Within DFT-r2SCAN, Ba2LaIn4B4N4 [P3m1] (remark: the magnetic order is undecided) is found to have a maximum local moment m_max of 0.09 μ_B, a saturation magnetization of 0.04 T and an absolute DOS spin polarization at EF of 15 %.
Within DFT-r2SCAN, KCoGa2 [Cmme] is found to have a maximum local moment m_max of 1.25 μ_B, a saturation magnetization of 0.00 T, an absolute DOS spin polarization at EF of 0.00 % and an energy by which FM order is favored over the best competing order of -27 meV per magnetic atom.
Within r2SCAN+U, V3O7 [I2_12_12_1] is found to have a maximum local moment m_max of 0.64 μ_B, a saturation magnetization of 0.00 T and an energy by which FM order is favored over the best competing order of -11 meV per magnetic atom.
Within r2SCAN+U, NiTc2O8 [P-3c1] (remark: the magnetic order is undecided) is found to have a maximum local moment m_max of 1.70 μ_B, a saturation magnetization of 0.13 T and an energy by which FM order is favored over the best competing order of 0.0 meV per magnetic atom.
ThNp3O8 [Pm-3m] was studied in DFT-r2SCAN, where its maximum local moment m_max equals 2.69 μ_B, its saturation magnetization equals 0.64 T and its energy by which FM order is favored over the best competing order equals 5 meV per magnetic atom.
Within DFT-r2SCAN, Ag8MnGa7O8S8 [P1] (remark: the magnetic order is undecided) is found to have a maximum local moment m_max of 3.32 μ_B, a saturation magnetization of 0.08 T and an energy by which FM order is favored over the best competing order of 0.0 meV per magnetic atom.
MnCu3As2 [Pmma] was studied in DFT-r2SCAN, where its maximum local moment m_max equals 4.07 μ_B, its saturation magnetization equals 0.00 T, its absolute DOS spin polarization at EF equals 0.00 % and its energy by which FM order is favored over the best competing order equals -113.4 meV per magnetic atom.
Within DFT-r2SCAN, Ti4Os7IrSi4 [P-43m] is found to have a maximum local moment m_max of 0.29 μ_B, a saturation magnetization of 0.03 T, an absolute DOS spin polarization at EF of 69 % and an energy by which FM order is favored over the best competing order of 9 meV per magnetic atom.
Within DFT-r2SCAN, SnV11S16 [P2/m] is found to have a maximum local moment m_max of 1.85 μ_B, a saturation magnetization of 0.00 T and an energy by which FM order is favored over the best competing order of -86 meV per magnetic atom.
Within DFT-r2SCAN, Ba4CoTa2NbO12 [R-3m] (remark: the magnetic order is undecided) is found to have a maximum local moment m_max of 2.50 μ_B, a saturation magnetization of 0.12 T, an absolute DOS spin polarization at EF of 35 % and an energy by which FM order is favored over the best competing order of 1 meV per magnetic atom.
YThCo10 [Cmmm] was studied in DFT-r2SCAN, where its maximum local moment m_max equals 1.86 μ_B, its saturation magnetization equals 1.04 T, its absolute DOS spin polarization at EF equals 65 % and its energy by which FM order is favored over the best competing order equals 132 meV per magnetic atom.
NaMnFeO4 [Pmmn] was studied in DFT-r2SCAN (remark: the magnetic order is undecided), where its maximum local moment m_max equals 3.84 μ_B, its saturation magnetization equals 0.00 T and its energy by which FM order is favored over the best competing order equals -50 meV per magnetic atom.
Within DFT-r2SCAN, Sc2Zr3N4 [P-3m1] (remark: the magnetic order is undecided) is found to have a maximum local moment m_max of 0.06 μ_B, a saturation magnetization of 0.04 T and an absolute DOS spin polarization at EF of 30 %.
In the lab, NiTiO3 (trigonal, R-3) shows an ordered moment of 2.2 μB (for Ni, 4.2 K). In the lab, NiTiO3 (R-3) shows a saturation moment per atom of 0.446 μB (in a saturating field, 1.5 K, pulsed-field magnetisation). Within r2SCAN+U, NiTiO3 [R3c] is found to have a maximum local moment m_max of 1.67 μ_B, a saturation magnetization of 0.00 T and an energy by which FM order is favored over the best competing order of -7 meV per magnetic atom.
Within DFT-r2SCAN, BaMn4O8 [I4/m] is found to have a maximum local moment m_max of 2.93 μ_B, a saturation magnetization of 0.00 T, an absolute DOS spin polarization at EF of 0.00 % and an energy by which FM order is favored over the best competing order of -6 meV per magnetic atom.
Within r2SCAN0, BaPd7ClF15 [Pm] (remark: the magnetic order is undecided) is found to have a maximum local moment m_max of 1.51 μ_B, a saturation magnetization of 0.06 T and an energy by which FM order is favored over the best competing order of -48 meV per magnetic atom.